Bi2CuMgSr [P3m1, #156] | RPBE | average volume per atom: 31 Å^3/atom
ordered Na0.5Li2.5P [P3m1, #156], -2% equibiaxial strain in (0001) | PET-OMAD-S (machine-learned potential) | average volume per atom: 15 Å^3/atom
ordered CdSe0.375Te0.625 [Pm, #6], -3.6% [010] uniaxial strain | r²SCAN | average volume per atom: 32 Å^3/atom
MnWO4 [Cmmm, #65] | GGA-PBEsol | average volume per atom: 11 Å^3/atom [observed: MnWO4 (P2/c): volume 11.50 Å³/atom (diffraction)]
ordered Ta2.5Nb0.5Sb [P-4m2, #115], -2% equibiaxial strain in (001) | r²SCAN | average volume per atom: 18 Å^3/atom
Zn2ScAu [Fm-3m, #225] | revPBE | average volume per atom: 17 Å^3/atom
LiMg2Mn3O8 [R3m] | CHGNet 0.3.0 (machine-learned potential) | average volume per atom: 11 Å^3/atom
rock-salt LaTe | PBE+D3 | average volume per atom: 33 Å^3/atom [observed: volume 33.22 Å³/atom (diffraction)]